Computed values

With MS-B86bl, we obtain for TiTaAlN in P-6m2, no. 187 a density of states within about 0.2 eV of the Fermi energy of 0.399 states/eV per atom.
With HSE06 hybrid DFT, we obtain for TiTaGe in P4/nmm, no. 129 a computed bandgap of 0.00 eV.
With GGA-PBEsol, we obtain for B6N2P2SbAs in P1, no. 1 (remark: without LO-TO splitting) an ω_max(Γ) of 1311 cm^-1.
Calculations on AuAg in Pmmn, no. 59 with HSE06 hybrid DFT yield a computed bandgap of 0.00 eV.
With DFT-LDA, we obtain for Mg2PtAg in P4/mmm, no. 123 a lowest zone-centre optic mode frequency (negative when imaginary) of 87.30 cm^-1.
With MACE-MPA-0 (machine-learned potential), we obtain for HgAu5Cu2 in I4/mmm, no. 139 a Voigt–Reuss–Hill shear modulus of 22.87 GPa, a Hill-averaged Young's modulus of 64.47 GPa, a highest zone-center phonon frequency of the computed cell of 162.3 cm^-1, a Poisson's ratio from the Hill-averaged bulk and shear moduli of 0.410, an aggregate compressional wave velocity VP of 3.067 km/s and a transverse sound velocity vt of the polycrystalline aggregate of 1.200 km/s.
With GGA-PBEsol, we obtain for GaAl3N4 in P-43m (at 20 GPa) (remark: without LO-TO splitting) an ω_max(Γ) of 776 cm^-1.
Calculations on GaB4As3PSb in P1 (-0.8% uniaxial strain along [100]) with SevenNet-l3i5 (machine-learned potential) yield a strain-induced change in total energy of 0.351 meV/atom and a uniaxial normal stress (compression negative) of -0.899 GPa.
With RPA@r2SCAN, we obtain for NbNiCuIn in F-43m a heat of formation of -0.11 eV per atom.
Calculations on In3AlSb2As2 in R3m, no. 160 ((0001)-plane biaxial strain: -1.2%) with r2SCAN meta-GGA yield a lowest zone-centre optic mode frequency (negative when imaginary) of 29.35 cm^-1.
Calculations on Pd5PtAg2 in P2/m with r2SCAN meta-GGA yield a Pt–neighbour distance averaged over the 12 closest atoms of 2.782 Å and a Pd–neighbour distance averaged over the 12 closest atoms of 2.793 Å.
With BEEF-vdW, we obtain for In4AlSb2P3 in Cm, no. 8 a volume per atom of 29.2 Å^3/atom.
Calculations on InTe (indium monotelluride) in Fm-3m, no. 225 ((111)-plane biaxial strain: +1.2%) with HSE06 hybrid DFT (remark: doubtful: the k-mesh, or the interpolation on it, may be too coarse) yield a volume per atom of 30.3 Å^3/atom. Measurements on unstrained InTe (Fm-3m) find a volume of 29.22 Å³/atom (diffraction).
With r2SCAN meta-GGA, we obtain for TlScF6 in R-3 (+2.4% uniaxial strain along [0001]) (remark: without LO-TO splitting) an ω_max(Γ) of 576 cm^-1.
Calculations on MoAl in Pmma, no. 51 with r2SCAN meta-GGA yield a density of states within about 0.2 eV of the Fermi energy of 0.530 states/eV per atom and a Fermi velocity averaged over the Fermi surface of 5.453 10⁵ m/s.
With r2SCAN meta-GGA, we obtain for CdHgZn5S7 in R3m, no. 160 a hole effective mass (harmonic mean over directions) of 0.566 m_e.
Calculations on Zr2TaCN in C2, no. 5 with HSE06 hybrid DFT yield a computed bandgap of 0.00 eV.
With GGA-PBEsol, we obtain for MoGeO2 in C2/m, no. 12 (remark: doubtful: it relaxed to a cell whose proportions differ from the given one's by over 8%) a computed bandgap of 0.00 eV.
With r2SCAN+SOC, we obtain for Mg2Sc2Zr in I4/mmm, no. 139 a volume per atom of 23.5 Å^3/atom.
With HISS, we obtain for chalcopyrite zinc germanium arsenide in I-42d, no. 122 a computed bandgap of 1.52 eV. Experimentally, it has a band gap of 1.15 eV.
Calculations on YZnIn2 in C2/m, no. 12 with HSEsol+SOC yield a volume per atom of 21.7 Å^3/atom.
Calculations on La6Cu3Ni in Amm2 (+0.5% uniaxial strain along [010]) with GGA-PBEsol (remark: without LO-TO splitting) yield an ω_max(Γ) of 127 cm^-1.
With r2SCAN meta-GGA, we obtain for La3Zn2Ga in P4/mmm, no. 123 ((100)-plane biaxial strain: -1.5%) a computed bandgap of 0.00 eV.
Calculations on orthorhombic nickel germanide (uniaxial [010] strain of +3%, laterally clamped) with r2SCAN meta-GGA yield an electron-phonon resistivity at 300 K of 12.3 μΩ·cm. In experiments on NiGe (Pnma), the resistivity is 16 μΩ cm (film, germanide formed on Ge at 300-500 C).